Calculated properties

platinum disulfide (P-3m1, #164), sheet, 2 monolayers / PBE+D3(BJ) / mean distance to the nearest neighbour 2.392 Å / height between the outermost atoms 7.256 Å / mean spacing of the layers 4.786 Å
CsCdBr3 (P63/mmc), (10-10) surface, 19.8 Å film / DFT-PBE / ionization potential 5.84 eV
yttrium indium nitride (Y4InN5) (Immm, #71), (010)-oriented surface, film thickness 9.7 Å / DFT-PBEsol / surface energy 1.05 J/m²
magnesium mercury zinc telluride (MgHgZnTe3) (Imm2, #44), (100)-oriented surface, film thickness 8.9 Å / DFT-PBEsol / electron affinity 3.94 eV
rucklidgeite (Bi2PbTe4) / rev-vdW-DF2 / volume 34.7 Å³ per atom
AlNbO4 (Pbcn), (010) surface, 16.9 Å film / r2SCAN+rVV10 / ionization potential 7.12 eV
Li2MnF6 (P42/mnm) / TPSS / largest spin moment on one atom 2.667 μB
NaCuZn2H6 (Fm-3m) / DFT-PBE / computed band gap 0.00 eV
α-germanium monosulfide, sheet, 1-layer / rVV10 / ionization potential 5.13 eV [observed: GeS (orthorhombic (GeS-type, Pnma)): ionisation energy = 5.7 eV (photoemission)]
Si3GeSn2 (Imm2, #44), P on the Si site (next to 4 Sn), site fraction 1/15 / DFT-PBEsol / substitution energy -0.04 eV
In4SbP3 (P-43m), neutral In vacancy, 32-atom cell / DFT-PBE (remark: doubtful) / net spin moment of the cell 0.470 μB / largest spin moment on one atom 0.059 μB
γ-InSe (R3m), sheet, 3 layers / rev-vdW-DF2 / electron affinity 4.96 eV [observed: InSe (layered, R3m): electron affinity = 4.45 eV (few layers)]